DFT results

- Mg4Pd3Cu in Cmcm: r²SCAN average DOS within approximately ±0.4 eV of the Fermi level 0.339 states/eV per atom, energy relative to the I4/mmm ordering 0.616 meV atom⁻¹
- tetragonal CoF6Sn in I4/m, tetragonal, spins alternating (101) planes: HSE06 magnetization M 0.00 μ_B/atom
- tetragonal GeO2 in I4_1/amd, tetragonal: PBEsol (remark: without LO-TO splitting) highest optical phonon frequency at Γ 797 cm⁻¹ [measured: GeO2 (rutile-type, P42/mnm): highest zone-centre phonon 873 cm⁻¹ (300 K, micro-Raman spectroscopy)]
- monoclinic Cd5HgS3Te3 in Cm, monoclinic, -1.6% biaxial strain in the (001) plane: LAK calculated bandgap 0.78 eV